Computed values

According to PBE+U, CrRb3F7 [P4/mbm, #127] has a total magnetic moment per atom of 0.18 Bohr magnetons per atom. At the PET-OMat-S (machine-learned potential) level, rock-salt TiN [Fm-3m, #225] (remark: without LO-TO splitting) shows a top zone-centre optical mode of 486 1/cm. At the PBEsol level, TiZrMg2O6 [Pmm2, #25] shows an a of 3.804 Å, a unit-cell parameter b of 7.565 Å, a lattice parameter c of 4.565 Å, a mass per unit volume of 3.587 g/cm^3 and an average nearest-neighbor distance ⟨dNN⟩ of 1.920 Å. At the PBEsol level, ZrHfGe2O8 [C2/m, #12] (cell parameters taken from HfZrTi2O8) shows a conduction-band effective mass of 0.94 m_0. According to PBE, CoFeO3 [R-3, #148] has a total magnetic moment per atom of 0.73 Bohr magnetons per atom. At the r2SCAN+rVV10 level, Hf2SrBaO6 [Amm2, #38] (remark: doubtful: it includes the strain energy of another functional's geometry) shows a formation enthalpy of -3.80 eV atom⁻¹. According to PBEsol, hcp La has a V/N of 34.5 A^3/atom. When La (Fm-3m) is measured, the volume is 37.30 Å³/atom (diffraction). At the PBEsol level, Cu6S4SeTe [P3m1, #156] (remark: without LO-TO splitting) shows a top zone-centre optical mode of 337 1/cm. At the rev-vdW-DF2 level, Al2CuAg [P2/m, #10] shows a V/N of 15.2 A^3/atom. According to LDA, nitratine (NaNO3) has a V/N of 11.3 A^3/atom. In experiments on it, the volume is 12.50 Å³/atom (diffraction). At the r2SCAN level, ordered Mg0.5Zn0.5O [P-4m2, #115] (under biaxial strain of -1.5% in the (001) plane) shows a minimum optical phonon frequency ω_min at the Γ point (imaginary modes negative) of 180.2 1/cm and a mean high-frequency relative permittivity of 3.433. According to PBEsol, HfAl2CaO6 [R32, #155] has a theoretical Eg (direct) of 3.846 eV. According to WC, Al6MoTi [Cmmm, #65] has a theoretical electronic band gap of 0.00 eV. According to PBE, ZnCdMgSe3 [P3m1, #156] has a harmonic mean of the directional hole effective masses of 0.323 m_0, a Hill shear modulus of 17.93 GPa, a Hill-averaged Young's modulus of 47.82 GPa, a C11 of 75.66 GPa and a C12 of 34.96 GPa. According to r2SCAN, ordered ZnSe0.2Te0.8 [R3m, #160] has a conduction-band effective mass of 0.14 m_0. At the PBE level, NbTiO4 [I-4m2, #119] (under biaxial strain of +1.6% in the (001) plane) shows a V/N of 12.7 A^3/atom. According to GFN1-xTB (tight binding), AlInPAs [R3m, #160] (under biaxial strain of -0.5% in the (0001) plane) (remark: without LO-TO splitting) has a top zone-centre optical mode of 393 1/cm. At the PBEsol level, AgCo [P-6m2, #187] shows a V/N of 13.8 A^3/atom. According to PBEsol, ordered Ga0.5Al0.5N [P3m1, #156] (under biaxial strain of +2% in the (0001) plane) has a conduction-band effective mass of 0.23 m_0. According to GW (G0W0 from PBE), Cs2LiGaH4F2 [C2/m] has a theoretical electronic band gap of 4.80 eV. At the r2SCAN level, NbTiGe2 [Cmmm, #65] shows an a of 3.647 Å, a unit-cell parameter b of 4.744 Å, a lattice parameter c of 7.584 Å, a mass per unit volume of 7.239 g/cm^3, an average nearest-neighbor distance ⟨dNN⟩ of 2.613 Å and a minimum first-shell coordination distance d_min of Ge of 2.594 Å. According to PBE+D3, LiInTe2 [R-3m] has a theoretical electronic band gap of 0.00 eV. As measured, LiInTe2 (chalcopyrite, I-42d) has a band gap of 1.46 eV. At the rev-vdW-DF2 level, TaP [I4_1md, #109] shows a V/N of 15.8 A^3/atom. According to PBE, PtNi3 [C2/m] (-0.5% uniaxial strain along [001]) has a V/N of 12.2 A^3/atom. At the r2SCAN level, zinc-blende GaP [F-43m] (remark: without LO-TO splitting) shows a top zone-centre optical mode of 360 1/cm. As measured, GaP (F-43m) has a highest zone-centre phonon of 365 cm⁻¹ (zincblende, quoted experimental phonon frequency). According to HSE06@PBE, Si2CO6 [C2, #5] (6 GPa) has a theoretical Eg (direct) of 9.009 eV. At the PBE+U level, Nb2Mn4O9 [P-3c1, #165] shows a theoretical gap between occupied and unoccupied bands at the sampled k-points (may overestimate the band gap, reported as 0 below 0.1 eV) of 2.36 eV. At the SCAN level, NiIr3Si4 [Pm, #6] (remark: doubtful: it includes the strain energy of another functional's geometry) shows a formation enthalpy of -0.71 eV atom⁻¹. At the r2SCAN level, CoMoSi [P-62m, #189] (+1.5% [11-20] uniaxial strain, lateral dimensions fixed) shows a near-Fermi-level density of states (DOS, window half-width ≈ 0.2 eV) of 0.946 states/eV per atom. At the PBE level, Pb3NiP4 [I-42m, #121] (4 GPa) shows a near-Fermi-level density of states (DOS, window half-width ≈ 0.2 eV) of 0.234 states/eV per atom. At the PBEsol level, PbSi7C8 [R3m] (+1% biaxial strain in the (0001) plane, other dimensions held) (remark: doubtful: the gap is so narrow that the bands may be crossed or inverted) shows a theoretical Eg (direct) of 1.047 eV. According to PBE, B6As5N [P31m] has a V/N of 12.4 A^3/atom.